{"formula": "BaSr3Te2Br4", "sg": "Pm, #6", "xc": "r2SCAN0", "computed band gap [eV]": 4.46}
{"formula": "Ba5TeSe4", "sg": "Immm, #71", "xc": "HSE06", "computed band gap [eV]": 2.59}
{"formula": "NiAuIn2", "sg": "R3m, #160", "xc": "OFR2", "computed band gap [eV]": 0.00}
{"formula": "V4GaSn", "sg": "P4/mmm, #123", "xc": "HSE06", "computed band gap [eV]": 0.00}
{"formula": "NbRu3", "sg": "P63/mmc, #194", "case": "at the lattice parameters of VRu3", "experiment": "unstrained NbRu3 (phase not stated): band gap = 0 eV (a metal, no gap)", "xc": "r2SCAN+SOC", "computed band gap [eV]": 0.00}
{"formula": "KAgCdSeS", "sg": "P-1", "xc": "PBEsol+D3(BJ)", "remark": "doubtful: it relaxed to a cell whose proportions differ from the given one's by over 8%", "computed band gap [eV]": 1.69}
{"formula": "NaYRuH6", "sg": "F-43m", "case": "-2.4% biaxial strain in the (111) plane", "xc": "HSE06", "computed band gap [eV]": 3.99}
{"formula": "antiperovskite Y3AlC", "xc": "HSEsol", "computed band gap [eV]": 0.00}
{"formula": "YMo5", "sg": "P4/mmm", "xc": "LDA", "computed band gap [eV]": 0.00}
{"formula": "Lu2O3", "sg": "P-3m1, #164", "case": "pressurized to 8 GPa", "experiment": "Lu2O3 (Ia-3) at ambient pressure: band gap = 5.79 eV (optical spectra)", "xc": "HSE06", "computed band gap [eV]": 5.85}
{"formula": "NaRhS2", "sg": "R-3m, #166", "xc": "LDA", "computed band gap [eV]": 0.41}
{"formula": "KTl2InF4", "sg": "Pm, #6", "xc": "HSE06", "computed band gap [eV]": 2.79}
{"formula": "NaAgHgGeSSe3", "sg": "P1", "xc": "PBEsol", "computed band gap [eV]": 0.30}
{"formula": "Cd2Zn2SeTe3", "sg": "R3m, #160", "xc": "GW (G₀W₀@r2SCAN)", "computed band gap [eV]": 1.22}
{"formula": "BaZn2GeAl", "sg": "I4mm, #107", "case": "at the lattice parameters of BaZn2GeSi", "xc": "HSE06", "computed band gap [eV]": 0.00}
{"formula": "MnGa", "sg": "Cmcm, #63", "xc": "PBEsol+DMFT", "computed band gap [eV]": 0.00}